DFT results

tetragonal BaSe2S (P-42_1m) was studied in HISS, where its lowest zone-center optical phonon frequency (negative if imaginary) equals 63.99 cm-1. Within PBEsol, trigonal SnCSi (P3m1) is found to have a lowest zone-center optical phonon frequency (negative if imaginary) of 49.37 cm-1. monoclinic VCu2Te3S (Cm) was studied in HSE06+D3(BJ), where its calculated band gap equals 0.00 eV. Within r²SCAN, tetragonal Be2SeTe (I-42d) (ε_biax = +0.75% in the (100) plane) is found to have a static dielectric constant of 8.0. tetragonal Ga5AlCo4Ir2 (I4/mmm) was studied in optB86b-vdW, where its net spin moment equals 0.08 Bohr magnetons per atom. Within PET-OMat-S (machine-learned potential), monoclinic MgCaSrTe3 (C2/c) is found to have a K0 of 37 GPa. 4H hexagonal silver (ε_biax = -1% in the (0001) plane) was studied in LDA (remark: without LO-TO splitting), where its ω_max(Γ) equals 189 cm-1. orthorhombic AgIrW2 (Pmmm) was studied in MACE-MPA-0 (machine-learned potential), where its volume per atom equals 15.6 Å3/atom. Within r2SCAN+D3(BJ), trigonal Sn2S3Te (P-3m1) (ε_biax = -0.5% in the (0001) plane) is found to have a unit-cell parameter a of 7.500 Å, a unit-cell edge length c of 6.293 Å, a calculated density of 4.996 g/cm^3, a ⟨dNN⟩ of 2.639 Å, a shortest S–neighbor distance in the first coordination shell of 2.595 Å and a longest S–X distance (X = first-shell neighbor) of 2.596 Å. GaAlAs2 (P3m1) (+1.5% biaxial strain in the (0001) plane) was studied in DD-RSH-CAM, where its calculated band gap equals 1.37 eV. Within WC, cubic InAgScY (F-43m) is found to have an electronic density of states near the Fermi level (within about 0.2 eV) of 0.944 states/eV per atom and a mean Fermi speed of 2.144 10⁵ m/s. Within PBEsol, AuIrS2 (R-3m) is found to have a conduction-band effective mass of 0.37 m₀. BaMgAsF (P4/nmm) was studied in r²SCAN, where its unit-cell parameter a equals 4.397 Å, its unit-cell edge length c equals 9.605 Å, its calculated density equals 4.569 g/cm^3 and its ⟨dNN⟩ equals 2.666 Å. As measured, it has a = 4.386, c = 9.592 Å (LaOAgS-type (1111) tetragonal, 293 K, powder XRD). rhombohedral Hg8S3Se5 (R3m) was studied in Stillinger-Weber (force field) (remark: without LO-TO splitting), where its ω_max(Γ) equals 339 cm-1. Within r2SCAN+rVV10, Ag2InGaSe2Te2 (C2) (+3% biaxial strain in the (001) plane) is found to have a strain energy of 12.00 meV per atom and a mean in-plane stress (negative in compression) of 2.213 GPa. Within PBEsol, tetragonal NiCu5 (P4/mmm) is found to have a calculated band gap of 0.00 eV.